Simulation summary

When MgCaC2O6 (R-3) is measured, the highest zone-centre phonon is 1441 cm⁻¹ (295 K, Raman). Within GGA-PBEsol, dolomite (MgCaC<sub>2</sub>O<sub>6</sub>) (remark: without LO-TO splitting) is found to have a maximum zone-center phonon frequency (no LO-TO splitting) of 1441 cm^-1.

Al<sub>2</sub>PN (R3m) was studied in PET-OMAD-S (machine-learned potential) (remark: without LO-TO splitting), where its maximum zone-center phonon frequency (no LO-TO splitting) equals 647 cm^-1.

Within MACE-MPA-0 (machine-learned potential), TaNbMo2 (Fm-3m) (remark: without LO-TO splitting) is found to have a maximum zone-center phonon frequency (no LO-TO splitting) of 217 cm^-1.

In experiments on unstrained AlCuO2 (rhombohedral delafossite, R-3m), the highest zone-centre phonon is 767.2 cm⁻¹ (Raman spectroscopy). Within PET-OMAD-S (machine-learned potential), 3R-AlCuO<sub>2</sub> (+1% biaxial strain in the (0001) plane) (remark: without LO-TO splitting) is found to have a maximum zone-center phonon frequency (no LO-TO splitting) of 740 cm^-1.

Within GGA-PBEsol, layered RhLiO<sub>2</sub> (-0.8% uniaxial strain along [11-20]) (remark: without LO-TO splitting) is found to have a maximum zone-center phonon frequency (no LO-TO splitting) of 510 cm^-1.

Experimentally, PbS (Fm-3m) at ambient pressure has a highest zone-centre phonon of 65.04 cm⁻¹ (300 K, zone-centre TO phonon). galena (PbS) (Fm-3m) (at 2 GPa) was studied in GGA-PBEsol (remark: without LO-TO splitting), where its maximum zone-center phonon frequency (no LO-TO splitting) equals 93 cm^-1.

ordered In<sub>0.5</sub>Ga<sub>0.5</sub>Te (P4/mmm) was studied in GGA-PBEsol (remark: without LO-TO splitting), where its maximum zone-center phonon frequency (no LO-TO splitting) equals 136 cm^-1.

Within PET-OMat-S (machine-learned potential), intermetallic YTiGa (P4/nmm) (remark: without LO-TO splitting) is found to have a maximum zone-center phonon frequency (no LO-TO splitting) of 228 cm^-1.

scandium gallium aluminum nitride (ScGaAl<sub>2</sub>N<sub>4</sub>) (R3m) was studied in PET-MAD-S 1.6 (machine-learned potential) (remark: without LO-TO splitting), where its maximum zone-center phonon frequency (no LO-TO splitting) equals 791 cm^-1.

B2 AlIr (at 10 GPa) was studied in GGA-PBEsol (remark: without LO-TO splitting), where its maximum zone-center phonon frequency (no LO-TO splitting) equals 320 cm^-1.

fluorite-type NiSi<sub>2</sub> (at 4 GPa) was studied in PET-OMAD-S (machine-learned potential) (remark: without LO-TO splitting), where its maximum zone-center phonon frequency (no LO-TO splitting) equals 333 cm^-1.

Within GGA-PBEsol, lithium zinc nitride (LiZnN) (F-43m) (remark: without LO-TO splitting) is found to have a maximum zone-center phonon frequency (no LO-TO splitting) of 481 cm^-1.

intermetallic LiGa<sub>3</sub> (Pm-3m) was studied in PET-OMAD-S (machine-learned potential) (remark: without LO-TO splitting), where its maximum zone-center phonon frequency (no LO-TO splitting) equals 329 cm^-1.

MoNbCN (P3m1) was studied in GGA-PBEsol (remark: without LO-TO splitting), where its maximum zone-center phonon frequency (no LO-TO splitting) equals 666 cm^-1.

Within WC, Sr2AsBr (R-3m) (remark: without LO-TO splitting) is found to have a maximum zone-center phonon frequency (no LO-TO splitting) of 160 cm^-1.

Experimentally, HgS (F-43m) has a highest zone-centre phonon of 177 cm⁻¹ (film, optical spectra). Within GGA-PBE, β-HgS (remark: without LO-TO splitting) is found to have a maximum zone-center phonon frequency (no LO-TO splitting) of 151 cm^-1.